First-principles data

formula  space group  case  theory  remark  result
Zn3Zr  P6_3/mmc, #194  (10-10) surface  DFT-r2SCAN  -  work function 4.34 eV
Ca7Ni12O32W  P1, #1  -  r2SCAN+U  -  bulk modulus 138 GPa
CoGa7O28Si8  P1, #1  (010) surface  DFT-r2SCAN  may be polar  surface energy 1.26 J/m²
LaCu7O12  Im-3  -  r2SCAN+U  -  magnetic moment 0.00 μB per atom
ZrTi3N4  R-3m  -  DFT-r2SCAN  -  bulk modulus 282 GPa
Pt4Ta11  P4_2/mnm, #136  (301) surface  DFT-r2SCAN  -  work function 4.08 eV
Sr8Ga16S31  P1  -  an estimate of Ce³⁺'s light (PBEsol ΔSCF and a learned potential's force constants, scaled to measurement)  -  estimated energy of Ce³⁺'s 5d-4f emission 2.76 eV
calcio-olivine (Ca2O4Si)  -  Al interstitial defect (Al_i)  DFT-r2SCAN  may include the filling of a band  binding energy of one added Al atom -4.78 eV; voltage for one added Al atom -1.59 V
BiSb7Te12  C2/m, #12  -  DFT-r2SCAN  -  density 6.24 g/cm³; energy above competing phases -4 meV/atom; cohesive energy 2.52 eV/atom
BO3Y  Cmcm, #63  -  an optimally tuned hybrid (PBE-based)  -  tuned share of exact exchange at short range 32.1 %; spread of the Wannier function that it's tuned on 1.20 Å²
CaNi5Si3  Cmcm, #63  -  DFT-r2SCAN  +2.25 eV on another face  adsorption energy of C by r2SCAN 2.02 eV
Hf2Nb2Rh  I4/mmm, #139  -  r2SCAN, from the Fermi surface  -  mean plasma frequency 4.88 eV